Simulation summary

| crystal | symmetry | case | method | remark | result | measured |
|---|---|---|---|---|---|---|
| Al2YLaO6 | P4/mmm | - | optB88-vdW | - | computed bandgap 3.21 eV | - |
| NbS2 | I4_1/a | - | MACE-MPA-0 (machine-learned potential) | doubtful: it relaxed to a cell whose proportions differ from the given one's by over 8% | mean atomic volume 20.5 Å^3/atom | - |
| C15 Al2Y | - | - | PET-OMAD-S (machine-learned potential) | - | bulk modulus 74 GPa | bulk modulus 80 GPa |
| Zr2CaBaO6 | Amm2 | - | rigid-ion Morse (force field) | - | lowest zone-center optical phonon frequency (negative if imaginary) -67.90 cm⁻¹ | - |
| Na6GeWO8 | P2 | on the lattice of Na6SnWO8 | DFT (PBEsol) | - | mean NN distance 2.021 Å; average nearest-neighbor distance at the 6-coordinate Ge site 2.089 Å | - |
| BiFeAl2O6 | R3 | - | DFT (PBEsol) | not the ground state | net magnetization 0.50 Bohr magnetons per atom | - |
| SnSi2O6 | C2 | - | DFT (PBE) | - | m_e* 0.61 m_0 | - |
| LaH2F | P6/mmm | - | PW91 | - | stiffness matrix element C33 223.6 GPa; stiffness matrix element C44 4.73 GPa | - |
| PdSi | Fm-3m | under an applied pressure of 1.5 GPa | DFT (PBEsol) | - | mean atomic volume 15.4 Å^3/atom | PdSi (Pnma) at ambient pressure: volume 14.65 Å³/atom (diffraction) |
| Ge2SbAlSe5 | P3m1 | (0001) in-plane biaxial strain of -1.6% | rev-vdW-DF2 | - | mean atomic volume 22.9 Å^3/atom | - |
| Si3C2Sn | P3m1 | under an applied pressure of 2 GPa | rev-vdW-DF2 | - | computed bandgap 0.00 eV | - |
| RuTiO4 | Cmmm | [001]–[010] shear strain: +1.2% | DFT (PBEsol) | - | mean NN distance 1.952 Å; shortest Ti–neighbor distance in the first coordination shell 1.955 Å; first-shell Ti bond distance (max.) 1.988 Å | - |